{"formula": "RuZn3", "sg": "P6_3/mmc, No. 194", "xc": "WC", "mean atomic volume [Å^3/atom]": 13.2, "experiment": "RuZn3 (I4/mmm): volume = 13.80 Å³/atom (293 K, diffraction)"}
{"formula": "Ta2Nb4CN2", "sg": "C2", "xc": "PBEsol", "room-temperature resistivity [μΩ·cm]": 21.9}
{"formula": "Pt9Ti2Hf", "sg": "P-3m1, No. 164", "xc": "PBEsol", "theoretical electronic band gap [eV]": 0.00}
{"formula": "BaFeRhP2", "sg": "I-4m2", "xc": "TPSS", "mean atomic volume [Å^3/atom]": 18.7}
{"formula": "LiMg2AlSe4", "sg": "I-4", "xc": "PBEsol", "lowest optical-branch frequency at the BZ center (negative for an imaginary mode) [1/cm]": 73.75, "ε∞ (isotropic average)": 4.942, "n∞ (orientational average)": 2.223, "birefringence (ne − no)": -0.006}
{"formula": "NiFe2Mn", "sg": "R-3m, No. 166", "xc": "PBEsol", "remark": "doubtful; without LO-TO splitting", "highest optical phonon frequency at Γ [1/cm]": 272}
{"formula": "InZr4GeN2", "sg": "P-6m2, No. 187", "xc": "PET-OMat-S (machine-learned potential)", "lowest optical-branch frequency at the BZ center (negative for an imaginary mode) [1/cm]": 70.80}
{"formula": "AlZnZr2", "sg": "Pmmm, No. 47", "xc": "HSE06", "remark": "doubtful: it includes the strain energy of another functional's geometry", "enthalpy of formation [eV per atom]": -0.37}
{"formula": "SnGeO4", "sg": "Pmmm, No. 47", "case": "uniaxially strained by +3% along [100]", "xc": "HSE06", "lattice parameter a [Å]": 3.123, "b-axis length [Å]": 6.421, "lattice parameter c [Å]": 6.459, "ρ [g/cc]": 6.547, "mean distance to the closest neighbouring atom [Å]": 1.945, "shortest bond length from Sn to its first coordination sphere [Å]": 1.969}
{"formula": "TaCaBa2S6", "sg": "C2/m, No. 12", "xc": "PBEsol", "N(E) within ~0.2 eV of EF [states/eV per atom]": 0.616, "Hill shear modulus [GPa]": 15.77, "VRH Young's modulus [GPa]": 43.19, "Poisson's ratio from the Hill-averaged bulk and shear moduli": 0.369, "polycrystalline longitudinal elastic wave velocity vl [km s⁻¹]": 4.056, "transverse sound velocity vt of the polycrystalline aggregate [km s⁻¹]": 1.847}
{"formula": "Au2AgNa3C6", "sg": "C2/m, No. 12", "xc": "PBEsol", "bulk modulus B [GPa]": 48}
{"formula": "KCdClBr2", "sg": "P21/m", "case": "on the lattice of RbCdClBr2", "xc": "r²SCAN+D3(BJ)-ATM", "total (electronic + ionic) dielectric constant": 8.9}
{"formula": "LiZnBO3", "sg": "P-1", "xc": "M06-2X", "theoretical electronic band gap [eV]": 8.83}
{"formula": "ZnCo2ZrHf", "sg": "Imm2, No. 44", "case": "uniaxially strained by +0.75% along [010]", "xc": "r2SCAN", "mean atomic volume [Å^3/atom]": 15.5}
{"formula": "CuTi2Ge", "sg": "P4/mmm, No. 123", "xc": "RPA@r²SCAN", "enthalpy of formation [eV per atom]": -0.37}
{"formula": "TaRb2CsSe4", "sg": "I-42m, No. 121", "xc": "optB88-vdW", "enthalpy of formation [eV per atom]": -1.20}
{"formula": "ZnPd5", "sg": "Cmmm, No. 65", "xc": "HSE06", "mean atomic volume [Å^3/atom]": 14.7}
{"formula": "Al4CdZnO8", "sg": "C2/m, No. 12", "xc": "r²SCAN+D3(BJ)", "enthalpy of formation [eV per atom]": -2.66}
{"formula": "SnZnZrAg", "sg": "Pmmm, No. 47", "xc": "PBEsol", "bulk modulus B [GPa]": 110}
{"formula": "Na2RbCsS2", "sg": "P4mm, No. 99", "xc": "WC", "lowest optical-branch frequency at the BZ center (negative for an imaginary mode) [1/cm]": 59.93}
{"formula": "NiPtIr2", "sg": "I-4m2, No. 119", "case": "at the lattice parameters of Ir2CoNi", "xc": "PET-OMat-S (machine-learned potential)", "lowest optical-branch frequency at the BZ center (negative for an imaginary mode) [1/cm]": 153.1}
{"formula": "ZnCdMgSe3", "sg": "P1, No. 1", "xc": "GW (G0W0 from PBE)", "theoretical minimum vertical band gap [eV]": 2.482}
{"formula": "MgO", "sg": "P42/mnm", "xc": "HSE06", "theoretical electronic band gap [eV]": 5.12, "experiment": "MgO (rocksalt, Fm-3m): band gap = 7.77 eV (300 K)"}
{"formula": "Cu3CrTeSe3", "sg": "R3m, No. 160", "xc": "PBEsol", "total magnetic moment per atom [Bohr magnetons per atom]": 0.12}